DFT results

Crystal  Symmetry  Case  Theory  Remark  Result  measured
ordered Mg$_{0.25}$Cd$_{0.75}$Te  No. 25  -  r²SCAN+D4  -  calculated bandgap energy 1.56 eV  -
Cd3ZnTe4  R3m  -  Stillinger-Weber (force field)  without LO-TO splitting  ω$_{max}$(Γ) 261 cm^-1  -
Rb2CdTiO4  I-4  -  DFT-HSE06  -  bulk modulus K 46 GPa  -
Ag8Ni  I4/mmm  +3% biaxial strain in the (001) plane, other dimensions held  EAM (force field)  -  energy relative to the unstrained structure 19.70 meV/atom; mean in-plane stress (negative in compression) 5.840 GPa  -
VW$_{3}$  No. 71  (010) in-plane biaxial strain of -2.4%  DFT-r2SCAN  -  lattice constant a 3.055 Å; b lattice parameter 4.528 Å; c-axis length 8.608 Å; ρ$_{calc}$ 16.80 g cm⁻³; mean nearest-neighbor separation 2.630 Å; shortest V–neighbor distance in the first coordination shell 2.622 Å  -
InB3N2As2  P-6m2  -  vdW-DF3-opt1  -  V/N 17.2 Å3/atom  -
Cs$_{5}$CoSO$_{2}$  No. 123  -  MS1  doubtful  electron effective mass 0.80 m_e  -
AgAuZnSiTe$_{4}$  No. 82  -  DFT-r2SCAN  without LO-TO splitting  ω$_{max}$(Γ) 337 cm^-1  -
Cd5SSeTe3  R3m  +4.5% biaxial strain in the (0001) plane, other dimensions held  DFT-PBEsol  -  calculated bandgap energy 0.16 eV  -
In$_{2}$Ga$_{5}$N$_{7}$  No. 160  -  DFT-r2SCAN  -  orientationally averaged effective hole mass (harmonic average) 0.427 m_e  -
Pt$_{3}$Ge  No. 140  at a pressure of 3 GPa  DFT-r2SCAN  -  calculated bandgap energy 0.00 eV  -
Zr3Nb2Pt  Cmmm  -  SevenNet-l3i5 (machine-learned potential)  -  G$_{VRH}$ 13.36 GPa; Young's modulus (Voigt–Reuss–Hill average) 38.75 GPa; ν$_{H}$ 0.450; longitudinal wave speed c$_{L}$ in a polycrystal 4.030 km/s; v$_{t}$ (polycrystal) 1.214 km/s; Debye temperature Θ$_{D}$ from the average sound velocity 151.8 K  -
C15 LaIr$_{2}$  -  -  mBEEF  -  V/N 18.3 Å3/atom  volume = 18.92 Å³/atom (diffraction)
FeRhPdGa  F-43m  -  PET-OMat-S (machine-learned potential)  without LO-TO splitting  ω$_{max}$(Γ) 198 cm^-1  -
CuAuSn  No. 139  (001) in-plane biaxial strain of +2%  HSE12s  -  DOS within ~0.2 eV of E$_{F}$ 0.261 states/eV per atom; mean in-plane stress (negative in compression) 2.787 GPa  -
SrTlAlSe4  P4/nbm  -  DFT-HSE06  -  calculated E$_{g}$^dir 1.559 eV  -
Ca2TiS2Se2  I4/mmm  on the lattice of Ca2HfS2Se2  DFT-r2SCAN  -  mean nearest-neighbor separation 2.619 Å; average nearest-neighbor distance at the 6-coordinate Ti site 2.479 Å  -
Cu2HgSnSe4  I-4  -  HSE12s  -  calculated E$_{g}$^dir 0.418 eV  Cu2HgSnSe4 (tetragonal, I-42m): band gap = 0.17 eV
strontium orthosilicate (Sr$_{2}$SiO$_{4}$)  No. 139  -  DFT (LDA)  -  calculated E$_{g}$^dir 4.556 eV  -
Zn$_{4}$Hg$_{3}$Se$_{3}$Te$_{4}$  No. 160  -  Stillinger-Weber (force field)  -  V/N 27.7 Å3/atom  -
Cd5Zn2Se2Te5  R3m  -  vdW-DF2  doubtful: the gap is so narrow that the bands may be crossed or inverted  calculated bandgap energy 0.04 eV  -
Fe3GeO4  I-42m  at 6 GPa  LDA+U  not the ground state  magnetization M 1.50 μ_B/atom  -
MnFe$_{6}$Ge  No. 187  uniaxial [11$\bar{2}$0] strain of +3.6%, laterally clamped  DFT-r2SCAN  -  magnetization M 2.48 μ_B/atom  -
SrFeCr$_{2}$O$_{8}$  No. 164  -2% [11$\bar{2}$0] uniaxial strain  HSE12s  -  magnetization M 0.33 μ_B/atom  -
BeMg3S2Te2  R3m  -  MACE-MPA-0 (machine-learned potential)  -  lowest optical-branch frequency at the BZ center (negative for an imaginary mode) 29.76 cm^-1  -
TiVMn$_{2}$S$_{8}$  No. 2  -  rVV10  -  magnetization M 0.56 μ_B/atom  -
SrLaFe2O5  P4/mmm  -  r²SCAN+rVV10  -  V/N 12.9 Å3/atom  -
Ca4SbS2Cl  I4/mmm  -  PET-OMAD-S (machine-learned potential)  -  V/N 25.1 Å3/atom  -
LiH$_{3}$N$_{3}$C$_{3}$Se$_{3}$Cl  No. 160  -  HSE06+D3  -  calculated E$_{g}$^dir 2.396 eV  -
ScPtPdCu  No. 47  -  PET-OMat-S (machine-learned potential)  -  bulk modulus K 152 GPa  -
MnFe$_{2}$Pt$_{2}$Ni$_{5}$  No. 123  +0.5% [100] uniaxial strain  CHGNet 0.3.0 (machine-learned potential)  -  energy relative to the unstrained structure 0.082 meV/atom; axial stress under uniaxial loading (tensile positive) 0.444 GPa  -
PbHfO3  P63/mmc  -  DFT-r2SCAN  -  electron effective mass 0.48 m_e  -